Compound  Symmetry  expt.  Theory  Calculated VBM–CBM gap [eV]
MoIrSi  Pnma  -  r²SCAN  0.0
LiAg3O4  P-1  -  r²SCAN  0.0
Bi4SeS2  R-3m  -  rev-vdW-DF2  0.0
CaAl4O7  Pnma  -  HSE  5.7
CuGaSeS  I212121  CuGaSeS (I-42d): optical gap = 1.92 eV (absorption)  HSE  1.8
Li2HgSiSe4  I-42m  -  HSE  2.2
Zn(N3)2  P21/c  -  HSE06+D3  5.0
AgGaTe2  I-42d  band gap = 1.32 eV  G0W0 with spin-orbit coupling  1.2
ordered CaTe0.5S0.5  R3m  -  DD-RSH-CAM with spin-orbit coupling  3.8
Cd2SiO4  R-3  -  r²SCAN  2.3
kesterite Cu2BeSnSe4  -  -  DD-r2SCANH with spin-orbit coupling  1.1
Ag2SO3  P21/c  optical gap = 3.31 eV (powder, UV-vis diffuse reflectance)  DD-r2SCANH with spin-orbit coupling  4.3
Na2Si2O5  Pbcn  -  HSE  6.3
HfOS  P213  -  an optimally tuned hybrid with spin-orbit coupling  4.3
Ca3Bi2Te6  R-3m  -  r2SCANh  1.7
Ba3La4O9  R3  -  r2SCAN0  5.3